First-principles data

When Sb2STe2 [Cm] (at 3 GPa) is calculated with PBE0@PBE, the theoretical lowest direct bandgap is 1.100 eV.
When Sr2HfNbS6 [P4/mmm] is calculated with PBEsol, the formation energy from the elements is -1.5 eV atom⁻¹.
We ran PBEsol on AsLa2 [I4/mmm] and found that its V/N is 28 Å3/atom.
When BNi2Rh4Ti2 [I4/mmm] (+2% uniaxial strain along [110]) is calculated with vdW-DF, the electronic density of states near the Fermi level (within about 0.2 eV) is 0.662 states/eV per atom.
We ran r2SCAN on Y5Cu4Ga [P4/mmm] (at 1 GPa) and found that its V/N is 21 Å3/atom.
When D019 Ti3In [P63/mmc] (-0.5% biaxial strain in the (0001) plane) is calculated with r2SCAN, the lattice constant a is 5.873 Å, the unit-cell parameter c is 4.788 Å, the mass density is 6.001 g cm⁻³, the mean NN distance is 2.925 Å, the d_min(Ti–first shell) is 2.921 Å and the longest Ti–neighbour distance in the first coordination sphere is 2.952 Å. As measured, unstrained Ti3In (Ni3Sn type, P63/mmc) has a = 5.85 Å.
When CsSnBr3 [P4/mbm] (+1.5% biaxial strain in the (001) plane) is calculated with PBEsol, the strain energy is 1.928 meV/atom and the avg. in-plane stress (+ = tension) is 0.568 GPa.
We ran LDA on magnesium indium telluride [Ama2] and found that its me* is 0.10 m_0.
When CrPt6Sn [P4/mmm] is calculated with PBEsol, the mass density is 18.29 g cm⁻³, the mean NN distance is 2.736 Å, the lattice constant a is 3.928 Å, the unit-cell parameter c is 7.890 Å and the avg. NN distance at the Pt site (12 neighbors) is 2.782 Å.
When Cu4In3SbSn2 [P3m1] is calculated with r2SCAN, the electronic density of states near the Fermi level (within about 0.2 eV) is 0.337 states/eV per atom.
We ran r2SCAN on Ge2In4La3 [C2/m] (-3% biaxial strain in the (001) plane) and found that its lattice constant a is 11.89 Å, its unit-cell parameter b is 4.403 Å, its unit-cell parameter c is 9.229 Å, its mass density is 7.124 g cm⁻³, its mean NN distance is 2.819 Å and its d_min(In–first shell) is 2.661 Å.
We ran TM on Nb4GaS8 [F-43m] (at 8 GPa) and found that its V/N is 18 Å3/atom. As measured, Nb4GaS8 (F-43m) at ambient pressure has a volume of 19.15 Å³/atom (50 K, diffraction).
We ran r2SCAN on Hf3MoN3 [R3m] and found that its lattice constant a is 3.129 Å, its unit-cell parameter c is 31.52 Å, its mass density is 12.56 g cm⁻³, its mean NN distance is 2.209 Å, its d_min(Hf–first shell) is 2.192 Å and its longest Hf–neighbour distance in the first coordination sphere is 2.285 Å.
When Al5Ga3P6Sb2 [Cm] is calculated with HSE06, the theoretical VBM–CBM gap is 1.1 eV.
When CoMnNi4 [Pm] is calculated with r2SCAN, the V/N is 11 Å3/atom.
We ran SevenNet-0 (machine-learned potential) on hafnium germanate [Cmmm] (remark: without LO-TO splitting) and found that its ω_max(Γ) is 767 1/cm.
When pyrochlore-type scandium disilicate is calculated with r2SCAN, the minimum optical phonon frequency ω_min at the Γ point (imaginary modes negative) is 37.81 1/cm.
We ran MACE-MPA-0 (machine-learned potential) on BiCu3Se4 [P-43m] and found that its K0 is 50 GPa.
When zirconium germanate [I4_1/a] is calculated with HSE06 (remark: doubtful), the directionally averaged hole effective mass (harmonic mean) is 1.435 m_0.
We ran r2SCAN on AuFe4Ta [F-43m] (remark: doubtful) and found that its aggregate compressional wave velocity VP is 4.429 km s⁻¹, its polycrystalline transverse sound velocity is 2.199 km s⁻¹ and its elastic-constant Debye temperature TD is 309.0 K.
We ran HSE06 on AlRu2Y3 [P4/mmm] and found that its minimum optical phonon frequency ω_min at the Γ point (imaginary modes negative) is 80.07 1/cm.
When CGe3Pb2 [Cm] (at 8 GPa) is calculated with r2SCAN, the theoretical VBM–CBM gap is 0.0 eV.
When FeMn [Pmma] is calculated with PBEsol (remark: doubtful), the electronic density of states near the Fermi level (within about 0.2 eV) is 1.165 states/eV per atom and the avg. Fermi velocity vF is 3.096 10⁵ m/s.
We ran evGW0@r2SCAN on Ga4AlN2As3 [Imm2] and found that its theoretical lowest direct bandgap is 1.266 eV.
We ran HSE06 on AlNb2Rh2Sb [I-42d] (on the lattice of Nb2Rh2InSb) and found that its K0 is 146 GPa.
We ran HSE06 on Al3CoHfNi2Zr2 [Amm2] (+1% biaxial strain in the (001) plane) and found that its V/N is 16 Å3/atom.
When Cd2GaNaO4 [I-42m] is calculated with PBEsol (remark: without LO-TO splitting), the ω_max(Γ) is 616 1/cm.
When vanadium(III) bromide [C2/m] is calculated with r2SCAN+D3(BJ), the theoretical VBM–CBM gap is 0.3 eV.
We ran PBEsol on AsN2U2 [P-3m1] and found that its C13 is 80.24 GPa, its C33 is 244.5 GPa, its C44 is 111.9 GPa, its largest atomic spin magnetic moment is 1.038 μ_B, its VRH Poisson's ratio is 0.251 and its aggregate compressional wave velocity VP is 4.756 km s⁻¹. Experiment gives it an ordered moment of 1.3 μB (for U, 4.2 K).
We ran evGW0@r2SCAN on xenon [Fm-3m] (at 4 GPa) and found that its theoretical VBM–CBM gap is 9.4 eV. Experiment gives Xe (fcc, Fm-3m) at ambient pressure a band gap of 9.3 eV.
When Hf2Sn3S6Se4 [P3m1] is calculated with r2SCANh, the theoretical VBM–CBM gap is 1.5 eV.
We ran PBEsol on ordered ScTe0.5S0.5 [R3m] (+1% biaxial strain in the (10-10) plane) and found that its strain energy is 2.173 meV/atom and its avg. in-plane stress (+ = tension) is 1.760 GPa.